6H-SiC [P63mc], started as P63mc / PET-MAD-S 1.6+D3(BJ) (machine-learned potential) / heat of formation: -0.36 eV/atom [measured: formation enthalpy -65.2 kJ/mol (6H, 298 K)]
CsCl-type LiAg / GGA-PBE / near-Fermi-level density of states (DOS, window half-width ≈ 0.2 eV): 0.292 states/eV per atom / arithmetic mean of the Voigt and Reuss shear moduli: 14.44 GPa / VRH-averaged elastic modulus E: 38.84 GPa / C11: 47.52 GPa / C12: 38.91 GPa / C44: 30.44 GPa
zincblende gallium(III) arsenide, under uniaxial strain of -1.2% in the [110] direction / bond-order (force field) / E_strain: 1.111 meV per atom / tension-positive uniaxial stress: -1.304 GPa
K4ZnAs2 [R-3m], at 1 GPa / GGA-PBEsol / electron effective mass: 0.24 m0
VWC [I-4m2] / GGA-PBE / near-Fermi-level density of states (DOS, window half-width ≈ 0.2 eV): 0.662 states/eV per atom
BN [F-43m] / SCAN / atomic volume: 5.9 Å3/atom [measured: volume 5.91 Å³/atom (diffraction)]
B1 rubidium fluoride / GGA-PBE / bulk modulus B: 25 GPa [measured: bulk modulus 27.33 GPa (rock salt, single crystal, from stiffness constants)]
zinc-blende AlP [F-43m] / PBE+D3 / electron effective mass: 0.33 m0
alpha-tin, biaxially strained by +0.75% in the (110) plane / r²SCAN / near-Fermi-level density of states (DOS, window half-width ≈ 0.2 eV): 0.035 states/eV per atom / E_strain: 1.106 meV per atom / average in-plane stress (tensile positive): 0.649 GPa
V [Im-3m], -1% biaxial strain in the (001) plane / r²SCAN / atomic volume: 13.2 Å3/atom [measured: unstrained V (Im-3m): volume 13.85 Å³/atom (diffraction)]
alpha-titanium [P63/mmc], biaxially strained by +0.8% in the (0001) plane / MEAM (force field) (remark: without LO-TO splitting) / highest phonon wavenumber at q = 0 (without LO–TO splitting): 256 cm-1
rocksalt calcium selenide / GGA-PBE / calculated minimum vertical band gap: 3.015 eV [measured: smallest direct gap 4.9 eV (NaCl structure, 2 K, at X)]
rhenium [Fm-3m] / rVV10 / bulk modulus B: 350 GPa [measured: Re (hcp, P63/mmc): bulk modulus 369 GPa (dilatometric compression)]
chalcopyrite GaAlAs2 [I-42d] / HSE03 / calculated minimum vertical band gap: 1.935 eV
zinc-blende ZnSe [F-43m], at 0.5 GPa / GGA-PBEsol / harmonic mean of the directional hole effective masses: 0.219 m0 [measured: ZnSe (zincblende, F-43m) at ambient pressure: hole mass 0.6 m_e]
ordered Mg0.5Zn0.5O [R-3m], under uniaxial strain of +0.8% in the [1-100] direction / GGA-PBEsol / vL (polycrystal): 7.294 km/s / S-wave velocity of the polycrystalline material: 3.974 km/s / Debye temperature derived from elastic moduli: 621.6 K